First-principles data

NiCuAl2(110) surface [P4/mmm], 6.2 Å thick film by PET-OMat-S (machine-learned potential) -> γ_surf 1.26 J/m²
VNbS4 [Cmmm], (010) surface, 12.4 Å film by DFT (PBE) -> electronic density of states near the Fermi level (within about 0.2 eV) 0.680 states/eV per atom
WTiO4 [P-421m], neutral Ti-on-W antisite, 24-atom cell, from the pure elements by LAK (remark: doubtful: it includes the strain energy of another functional's geometry) -> defect formation energy -4.35 eV
TiSi (titanium monosilicide) [Cmmm], (010) slab, 8.3 Å thick film by DFT (PBE) -> workfunction 3.30 eV
InN (indium(III) nitride), N-site C, 25% C-doped by revPBE+D3(BJ) (remark: doubtful) -> total spin magnetic moment of the cell 0.324 μB, largest on-site spin moment 0.266 μB
SnGeSi2O8 [P1] by RPBE+D3 -> directionally averaged hole effective mass (harmonic mean) 3.193 m₀, excess enthalpy over a mechanical mixture of C2 GeSiO4 and C2 SnSiO4 -5.492 meV per atom
Sn2SiGe3 [P3m1], neutral Sn-site vacancy (site 2 of 2), supercell of 24 atoms by DFT (PBEsol) -> mean radial displacement of the defect's first coordination shell (positive outward) -0.406 Å, largest displacement of a host atom 0.592 Å
SnGe5Si2 [P3m1], neutral Si-site vacancy (next to 1 Ge and 3 Sn), supercell of 32 atoms by DFT (PBE) -> electronic density of states near the Fermi level (within about 0.4 eV) 0.176 states/eV per atom
WMoN2 [P63/mmc], N-site C, 1-in-16 replacement by PET-OMAD-S (machine-learned potential) -> substitution energy 0.43 eV
beta-gallium monosulfide [P63/mmc] by r²SCAN+D3(BJ) -> unit-cell parameter a 3.576 Å, lattice parameter c 15.57 Å [expt.: a = 3.587, c = 15.492 Å (quoted experimental value)]
KHS (potassium bisulfide) [P21/m], (010) slab, 12.2 Å thick film by DFT (PBEsol) -> γ_surf 0.23 J/m²
InGaN2(110) surface [I-42d], 5.1 Å thick film by DFT (PBE) -> γ_surf 1.47 J/m²